{"formula": "Mg₅In", "sg": "P6̄2m", "case": "(0001) in-plane biaxial strain of +2.4%", "xc": "DFT (PBE)", "cell length a [Å]": 5.690, "lattice parameter c [Å]": 5.060, "crystal density [g cm⁻³]": 2.766, "mean NN distance [Å]": 3.161, "shortest In nearest-neighbour distance [Å]": 3.161, "d_max from In to its first coordination shell [Å]": 3.285}
{"formula": "RhCo", "sg": "P6₃/mmc", "xc": "DFT (PBEsol)", "cell length a [Å]": 2.610, "lattice parameter c [Å]": 8.313, "crystal density [g cm⁻³]": 10.96, "mean NN distance [Å]": 2.567}
{"formula": "Mg₂TiGeO₆", "sg": "R3", "case": "(0001) in-plane biaxial strain of +1%", "xc": "DFT (PBE)", "cell length a [Å]": 5.113, "lattice parameter c [Å]": 13.84, "crystal density [g cm⁻³]": 4.215, "mean NN distance [Å]": 1.927, "shortest Mg nearest-neighbour distance [Å]": 2.067, "d_max from Mg to its first coordination shell [Å]": 2.206}
{"formula": "Ga₄Al₂SbPAs₄", "sg": "C2", "case": "(001) in-plane biaxial strain of -2%", "xc": "DFT (PBEsol)", "cell length a [Å]": 5.598, "lattice parameter b [Å]": 16.73, "lattice parameter c [Å]": 5.820, "crystal density [g cm⁻³]": 4.783, "mean NN distance [Å]": 2.427, "shortest Ga nearest-neighbour distance [Å]": 2.382}
{"formula": "Sm5Co2Al4", "sg": "Pbam", "xc": "DFT (PBE)", "cell length a [Å]": 7.828, "lattice parameter b [Å]": 17.57, "lattice parameter c [Å]": 3.604}
{"formula": "ordered Mg₀.₂₅Zn₀.₇₅S₀.₂₅Se₀.₇₅", "sg": "Pm", "case": "(001) in-plane biaxial strain of +2%", "xc": "r2SCAN meta-GGA", "cell length a [Å]": 8.180, "lattice parameter b [Å]": 4.088, "lattice parameter c [Å]": 11.02, "crystal density [g cm⁻³]": 4.413, "mean NN distance [Å]": 2.437, "shortest S nearest-neighbour distance [Å]": 2.366}
{"formula": "HfSnSSe3", "sg": "P3m1", "xc": "PBE+D3(BJ)", "cell length a [Å]": 3.735, "lattice parameter c [Å]": 11.99, "crystal density [g cm⁻³]": 6.490, "mean NN distance [Å]": 2.653, "shortest Se nearest-neighbour distance [Å]": 2.669, "d_max from Se to its first coordination shell [Å]": 2.696}
{"formula": "TiCrAlC", "sg": "P3̄m1", "case": "(0001) in-plane biaxial strain of -1%", "xc": "DFT (PBE)", "cell length a [Å]": 2.933, "lattice parameter c [Å]": 13.20, "crystal density [g cm⁻³]": 4.689, "mean NN distance [Å]": 2.186, "shortest Cr nearest-neighbour distance [Å]": 1.983, "d_max from Cr to its first coordination shell [Å]": 1.983}
{"formula": "TiW₂MoS₈", "sg": "P3m1", "case": "uniaxial [112̄0] strain of -1.5%", "xc": "PBE+D3(BJ)", "cell length a [Å]": 3.180, "lattice parameter c [Å]": 24.03, "crystal density [g cm⁻³]": 6.119, "mean NN distance [Å]": 2.399, "shortest W nearest-neighbour distance [Å]": 2.404, "d_max from W to its first coordination shell [Å]": 2.418}
{"formula": "B2 NbRu", "sg": "Pm-3m", "experiment": "a = 3.185 Å (β austenite, B2, high-temperature phase)", "xc": "DFT (PBEsol)", "cell length a [Å]": 3.140, "crystal density [g cm⁻³]": 10.40, "mean NN distance [Å]": 2.719, "shortest interatomic distance involving Ru [Å]": 2.719}
{"formula": "Zr₂CN", "sg": "P4/mmm", "xc": "DFT (PBEsol)", "cell length a [Å]": 3.260, "lattice parameter c [Å]": 4.612, "crystal density [g cm⁻³]": 7.061, "mean NN distance [Å]": 2.305, "shortest C nearest-neighbour distance [Å]": 2.305, "d_max from C to its first coordination shell [Å]": 2.306}
{"formula": "Ti₂NbN₃", "sg": "C2/m", "xc": "DFT (PBEsol)", "cell length a [Å]": 15.65, "lattice parameter b [Å]": 3.010, "lattice parameter c [Å]": 5.244, "crystal density [g cm⁻³]": 6.572, "mean NN distance [Å]": 2.113, "β (conventional cell) [deg]": 109.4}
{"formula": "CoNi₃Cu₂Sn₂", "sg": "Pm", "case": "(010) in-plane biaxial strain of +2.4%", "xc": "DFT (PBEsol)", "cell length a [Å]": 4.718, "lattice parameter b [Å]": 4.135, "lattice parameter c [Å]": 5.374, "crystal density [g cm⁻³]": 9.496, "mean NN distance [Å]": 2.560, "shortest Sn nearest-neighbour distance [Å]": 2.612}
{"formula": "4H-strontium manganite", "sg": "P6₃/mmc", "case": "uniaxial [11̄00] strain of +2.4%", "experiment": "unstrained SrMnO3 (α, hexagonal four-layer, P63/mmc): a = 5.454, c = 9.092 Å (single crystal, X-ray diffraction)", "xc": "DFT (PBEsol)", "remark": "not the ground state", "cell length a [Å]": 5.512, "lattice parameter c [Å]": 9.021, "crystal density [g cm⁻³]": 5.416, "mean NN distance [Å]": 2.047, "shortest Sr nearest-neighbour distance [Å]": 2.694, "d_max from Sr to its first coordination shell [Å]": 2.868}
{"formula": "rock-salt yttrium bismuthide", "sg": "Fm3̄m", "experiment": "a = 6.261 Å", "xc": "DFT (PBE)", "cell length a [Å]": 6.327, "crystal density [g cm⁻³]": 7.812, "mean NN distance [Å]": 3.164}
{"formula": "α-PbO2-type stannic oxide", "sg": "Pbcn", "case": "(010) in-plane biaxial strain of +2%", "experiment": "SnO2 (Pbcn): a = 4.714, b = 5.727, c = 5.214 Å (powder, X-ray diffraction, on the paper's own axes); unstrained SnO2 (cassiterite, P42/mnm): density 6.99 g/cm³ (gem-quality mineral)", "xc": "DFT (PBEsol)", "cell length a [Å]": 4.843, "lattice parameter b [Å]": 5.652, "lattice parameter c [Å]": 5.359, "crystal density [g cm⁻³]": 6.824, "mean NN distance [Å]": 2.056, "shortest O nearest-neighbour distance [Å]": 2.056}